| formula | space group | case | functional | remark | result | experiment |
|---|---|---|---|---|---|---|
| WRu3Ge4 | R3 | - | SevenNet-l3i5 (machine-learned potential) | - | energy of formation -0.24 eV per atom | - |
| LaGaSe2 | P21 | under an applied pressure of 1 GPa | DFT-PBEsol | without LO-TO splitting | top optical phonon 225 cm⁻¹ | - |
| Ti2Co | I4/mcm | keeping the Zr2Co lattice | SCAN+rVV10 | - | density of states within about 0.2 eV of the Fermi level 1.281 states/eV per atom | - |
| Hf2N2Se | P63/mmc | (0001) biaxial strain, ε = +1.5% | DSH | - | calculated band gap 1.65 eV | - |
| CdIn4P4Se | R3m | - | DFT-HSE06 | - | calculated band gap 1.20 eV | - |
| EuCa2Zn2 | Cmmm | - | DFT-PBEsol | - | bulk modulus 27 GPa | - |
| Rb2ZnH4 | I4/mmm | - | DFT-r2SCAN | - | mean electron mass 0.36 electron masses | - |
| Ag4Au4Ge | I4/mmm | - | MACE-MPA-0 (machine-learned potential) | without LO-TO splitting | top optical phonon 131 cm⁻¹ | - |
| Rb3LuBr4Cl2 | P-1 | - | DFT-r2SCAN | doubtful | hole mass (harmonic mean over directions) 5.326 m_e | - |
| ZrSnO4 | Cmmm | at 8 GPa | HISS | - | volume 11.9 Å³ per atom | - |
| RuNi4 | R-3m | - | DFT-r2SCAN | doubtful | net moment 0.66 μB per atom | - |
| In4As3P | Pm-3m | - | DFT-HSE06 | - | calculated band gap 0.00 eV | - |
| ZrSi7 | Fm-3m | - | DFT-HSE06 | doubtful | density of states within about 0.2 eV of the Fermi level 0.339 states/eV per atom | - |
| Ba3Mg2Zn | P4/mmm | - | DFT (LDA) | - | density of states within about 0.2 eV of the Fermi level 0.862 states/eV per atom | - |
| Co2RhNi3Mg6 | Immm | - | SevenNet-l3i5 (machine-learned potential) | - | volume 14.3 Å³ per atom | - |
| BaCdBiF | P4/nmm | keeping the BaMgBiF lattice | AK13 | - | calculated smallest direct gap 0.697 eV | - |
| Hf2Zn3Ga | Pmm2 | - | BLYP | - | volume 17.3 Å³ per atom | - |
| MnIrBr6 | R-3 | - | PET-OMat-S (machine-learned potential) | - | bulk modulus 23 GPa | - |
| HfVCSi | Pmn21 | - | DFT-HSE06 | - | density of states within about 0.2 eV of the Fermi level 0.446 states/eV per atom | - |
| CaAuSb | Amm2 | - | SOGGA11 | - | density of states within about 0.4 eV of the Fermi level 0.296 states/eV per atom | - |
| Hg3In3As2PSe3 | Cm | (010) biaxial strain, ε = +3% | r2SCAN+D3(BJ)-ATM | - | calculated band gap 0.00 eV | - |
| Ta4CoSi | I422 | -0.8% uniaxial strain along [110] | DFT-HSE06 | - | density of states within about 0.2 eV of the Fermi level 0.706 states/eV per atom; energy relative to the unstrained cell 1.004 meV/atom; uniaxial stress, positive in tension -2.657 GPa | - |
| Ag5Cu3 | P4/mmm | -1.5% [110] uniaxial strain | DFT-PBEsol | without LO-TO splitting | top optical phonon 233 cm⁻¹ | - |
| MgAu2ZnAl | P3m1 | - | DFT-r2SCAN | - | density of states within about 0.2 eV of the Fermi level 0.228 states/eV per atom; Drude plasma energy (mean over directions) 6.158 eV; Drude plasma energy (in the basal plane) 6.294 eV; Drude plasma energy (along c) 5.877 eV; resistivity times mean free path, ρλ (mean over directions) 14.40 10⁻¹⁶ Ω m²; resistivity times mean free path, ρλ (in the basal plane) 13.88 10⁻¹⁶ Ω m² | - |
| wurtzite MgTe | - | -1% [11-20] uniaxial strain | LAK | - | volume 34.5 Å³ per atom | unstrained MgTe (P63mc): volume = 33.00 Å³/atom (diffraction) |
| AuIn2Sn | I-4m2 | - | DFT-PBEsol | - | energy of formation 0.00 eV per atom | - |
| Sc3GaN | Pm-3m | - | DFT (LDA) | - | volume 15.8 Å³ per atom | - |
| Zn2GeSiAs4 | I-42m | - | MACE-MPA-0 (machine-learned potential) | - | shear modulus (Hill average) 27.40 GPa; Young's modulus (Hill average) 71.91 GPa; elastic constant C11 82.85 GPa; elastic constant C12 49.00 GPa; elastic constant C13 53.08 GPa; elastic constant C33 103.4 GPa | - |
| chalcopyrite MgSiAs2 | I-42d | - | DFT-HSE06 | - | volume 23.4 Å³ per atom | - |
| AuB | I4/mmm | keeping the PtB lattice | DFT-r2SCAN | - | mean distance to the nearest neighbour 1.900 Å; mean distance from the Au site to its 4 nearest neighbours 2.189 Å | - |
| MgV2S6 | C2/m | ε_biax = +3% in the (001) plane, all other strains zero | DFT-r2SCAN | without LO-TO splitting | top optical phonon 535 cm⁻¹ | - |
| Ge3PO4F3 | P1 | - | SevenNet-0 (machine-learned potential) | - | bulk modulus 10 GPa | - |